DFT results

A (110)-oriented surface of CsLiYTe3 (Cmcm) was studied in r²SCAN+rVV10, where its surface energy equals 0.26 J/m^2.
Within DFT-PBEsol, a (101)-oriented surface of LiNiPtSb (P4/nmm) (NM calculation) (remark: perhaps lowered by a distortion) is found to have a surface energy of 0.97 J/m^2.
TiVO3 (R-3) (gap: own, wavelength: 589, thickness: 500) was studied in r²SCAN+U, where its computed absorption onset offset E_onset − Eg equals 0.20 eV, its optical constant n at 589 nm equals 1.84 and its birefringence value (Δn) at λ = 589 nm equals 1.286.
Within ensemble Monte Carlo (on r²SCAN's valleys corrected by HSE06), MgS (F-43m) is found to have an electron drift velocity vd at E = 100 kV/cm of 1.33 10⁷ cm/s.
MoO2 (P6_3/mmc) was studied in r²SCAN+D4, where its mean atomic volume equals 11.3 Å³/atom. As measured, MoO2 (P21/c) has a volume of 10.83 Å³/atom (diffraction).
Within r²SCAN+rVV10, the (100) surface of OF2 (Imm2) is found to have a surface energy of 0.06 J/m^2.
MgWO4 (C2/m) was studied in DFT-r2SCAN, where its magnetic moment equals 0.00 μ_B/atom.
Na6Ti7O14 (R-3) was studied in DFT-r2SCAN, where its modulus of elasticity in shear equals 79 GPa and its Young's modulus (Y) equals 196 GPa.
BaLa3SbSi3O13 (P2_1) was studied in DFT-r2SCAN, where its modulus of elasticity in shear equals 43 GPa and its Young's modulus (Y) equals 110 GPa.
Sc4Zr2Tc3Al3 (P-3m1) was studied in DFT-r2SCAN, where its bulk modulus K equals 126 GPa.
BaCd2Sb2 (Pnma) (temperature: 600, bands: hse06, carriers: electrons, doping: 19) was studied in AMSET without the carriers' screening of phonons (r²SCAN's bands fitted to HSE06's, with spin-orbit coupling), where its Seebeck coefficient calculated with AMSET at 600 K and an electron concentration of 10¹⁹ cm⁻³ equals -315 μV K⁻¹, its AMSET-calculated power factor (PF) at 600 K, maximised over electron concentration equals 20.9 μW/(cm K²), its peak n-type thermoelectric power factor S²σ at 600 K along the most favorable axis, from AMSET equals 50.1 μW/(cm K²), its AMSET n-type PF_best/PF_worst at 600 K and the optimal doping for the best axis equals 8.4 and its maximum n-type thermoelectric figure of merit at 600 K for an assumed κL equals 0.76.
Co3SnGe2 (P-62m) was studied in DFT-r2SCAN, where its mean atomic volume equals 14.7 Å³/atom.